Computed values

Calculations on ScGaAl$_{2}$N$_{4}$ (space group P-42m) with DFT (PBEsol) (remark: without LO-TO splitting) yield a highest phonon wavenumber at q = 0 (without LO–TO splitting) of 699 cm-1.
Calculations on AlGaS$_{5}$ (space group I-4) with r2SCAN meta-GGA (remark: without LO-TO splitting) yield a highest phonon wavenumber at q = 0 (without LO–TO splitting) of 480 cm-1.
Calculations on Mg$_{2}$Al$_{2}$S$_{2}$Se$_{3}$ (space group P-3m1) (-4.5% [1-100] uniaxial strain, lateral dimensions fixed) with rVV10 (remark: without LO-TO splitting) yield a highest phonon wavenumber at q = 0 (without LO–TO splitting) of 558 cm-1.
Calculations on ordered HgS$_{0.25}$Te$_{0.75}$ (space group P3m1) with DFT (PBEsol) (remark: without LO-TO splitting) yield a highest phonon wavenumber at q = 0 (without LO–TO splitting) of 239 cm-1.
With PET-OMAD-S (machine-learned potential), we obtain for HfZr3Al4 (space group Cm) (remark: without LO-TO splitting) a highest phonon wavenumber at q = 0 (without LO–TO splitting) of 382 cm-1.
With rVV10, we obtain for TiPtSSe3 (space group Pm) (remark: without LO-TO splitting) a highest phonon wavenumber at q = 0 (without LO–TO splitting) of 396 cm-1.
With HSE06+D3, we obtain for AlSCl (space group P21/m) (remark: without LO-TO splitting) a highest phonon wavenumber at q = 0 (without LO–TO splitting) of 601 cm-1.
With r2SCAN meta-GGA, we obtain for NbMn (space group Pm-3m) (remark: without LO-TO splitting) a highest phonon wavenumber at q = 0 (without LO–TO splitting) of 241 cm-1.
With DFT (PBEsol), we obtain for Cd$_{2}$GaBiO$_{6}$ (space group R3) (cell parameters taken from Cd$_{2}$AlBiO$_{6}$) (remark: without LO-TO splitting) a highest phonon wavenumber at q = 0 (without LO–TO splitting) of 657 cm-1.
With HSE06 hybrid DFT, we obtain for CsCuC$_{2}$ (space group P4/mmm) (remark: without LO-TO splitting) a highest phonon wavenumber at q = 0 (without LO–TO splitting) of 2030 cm-1. Experiment gives CsCuC2 (P42/mmc) a highest zone-centre phonon of 1945 cm⁻¹ (powder, Raman).
With r2SCAN meta-GGA, we obtain for Ga$_{7}$NAs$_{6}$ (space group I-4m2) (remark: without LO-TO splitting) a highest phonon wavenumber at q = 0 (without LO–TO splitting) of 421 cm-1.
With PET-OMAD-S (machine-learned potential), we obtain for AlO (space group Imm2) (remark: without LO-TO splitting) a highest phonon wavenumber at q = 0 (without LO–TO splitting) of 698 cm-1.